DFT results

optPBE-vdW run on Ta₃Pt₄ [I4/mmm, #139], (110) surface plane, 9.5 Å film finished: computed band gap = 0.0 eV
hybrid DFT (HSE06) run on AcGaF₆ [R-3m, #166], (11-20) surface plane, 3.6 Å film finished: computed band gap = 8.0 eV
hybrid DFT (HSE06) run on Zn₂WO₄ [C2/c, #15], (001) surface plane, 8.7 Å film (remark: doubtful: the cells may differ in a second way, such as a distortion that only some of them made, so their differences needn't come from the stated change) finished: computed band gap = 2.6 eV
hybrid DFT (HSE06) run on LuPtAl [Pnma, #62] finished: computed band gap = 0.0 eV
DFT (r2SCAN) run on YLu₂AlLa₁₂O₄ [Pmm2, #25] finished: computed band gap = 0.0 eV
MS2 run on LiSnBr₃ [P2₁/m, #11], (010) surface plane, 4.3 Å film finished: computed band gap = 3.5 eV
HSE03 run on LaNb₂Al₄ [I4/mmm, #139], (100) surface plane, 14.0 Å film finished: computed band gap = 0.0 eV
r2SCAN-L run on half-Heusler TiIrAs finished: computed band gap = 0.9 eV
HSE12s run on PdAu₂Sn₆ [C2/m, #12], (100) surface plane, 10.1 Å film finished: computed band gap = 0.0 eV
r2SCAN+rVV10 run on CuBiSeTe [R-3m, #166], isolated sheet, 1 layer finished: computed band gap = 0.7 eV
hybrid DFT (HSE06) run on BaAu₆Ge [R-3m, #166], (10-10) surface plane, 9.8 Å film finished: computed band gap = 0.0 eV
hybrid DFT (HSE06) run on ScBi₂S₄Cl [C2/m, #12], (010) surface plane, 9.8 Å film finished: computed band gap = 1.7 eV
PBEsol+D3(BJ) run on CsAgBr₂, (100)-oriented film, about 10 Å thick, with Au for the outermost Ag finished: computed band gap = 2.5 eV
vdW-DF-cx run on CaLa₂Zn [Immm, #71], (001) surface plane, 12.3 Å film finished: computed band gap = 0.0 eV
HSE12 run on GdCuGa3 [I4mm], (100) surface, 8.2 Å film finished: computed band gap = 0.0 eV
hybrid DFT (HSE06) run on MgCd₃STe₃ [P3m1, #156], (11-20) surface plane, 6.7 Å film finished: computed band gap = 2.7 eV
HSE03+SOC run on BiInSe3 [Pnma] finished: computed band gap = 1.3 eV [measured: BiInSe3 (alloy, R-3m): band gap 0.85 eV (film, optical)]
hybrid DFT (HSE06) run on ordered In₀.₆Ga₀.₄Te [C2/m, #12], (010) surface plane, 8.5 Å film finished: computed band gap = 0.0 eV
DFT (r2SCAN) run on TaW₅ [C2/m, #12], (110) surface plane, 9.0 Å film finished: computed band gap = 0.0 eV
hybrid DFT (HSE06) run on U₂Pt₂In [P4/mbm, #127], (100) surface plane, 3.8 Å film (remark: not the ground state) finished: computed band gap = 0.0 eV [measured: bulk U2Pt2In (U3Si2 type, P4/mbm): band gap 0 eV (a metal, no gap)]
DFT (r2SCAN) run on Ti₄Nb₃Pt₂, (10-10)-oriented film, about 8 Å thick (on the ordered crystal's own axes), with Au for the outermost Pt finished: computed band gap = 0.0 eV
r2SCAN+SOC run on Hf₂Zr₇ [P-62m, #189] finished: computed band gap = 0.0 eV
hybrid DFT (HSE06) run on Ti₃Zn₂O, (001)-oriented film, about 8 Å thick (on the ordered crystal's own axes), with Cr for the outermost Ti finished: computed band gap = 0.0 eV
hybrid DFT (HSE06) run on Nb₄CuGaC₂ [P-6m2, #187], (11-20) surface plane, 7.8 Å film finished: computed band gap = 0.0 eV
hybrid DFT (HSE06) run on B₄P₂AsSb [Cm, #8], (010) surface plane, 6.7 Å film finished: computed band gap = 1.2 eV
DFT (r2SCAN) run on YAgS₂ [C2/m, #12], (100) surface plane, 13.0 Å film finished: computed band gap = 2.4 eV
HISS+SOC run on Na2TlPS4 [I-42m] finished: computed band gap = 3.8 eV
DFT-PBEsol run on Ir₃Ni, (100)-oriented film, about 8 Å thick finished: computed band gap = 0.0 eV
hybrid DFT (HSE06) run on SrCu4Sn2 [I4/mcm], (101) surface, 11.2 Å film finished: computed band gap = 0.0 eV
hybrid DFT (HSE06) run on Sr₂HgAsSb [Cmc2₁, #36], (110) surface plane, 8.8 Å film finished: computed band gap = 1.1 eV
r2SCAN+D3(BJ) run on titanium dibromide [C2/m, #12], isolated sheet, 1 layer finished: computed band gap = 0.4 eV
optB88-vdW run on Pt₅Cu [C2/m, #12] finished: computed band gap = 0.0 eV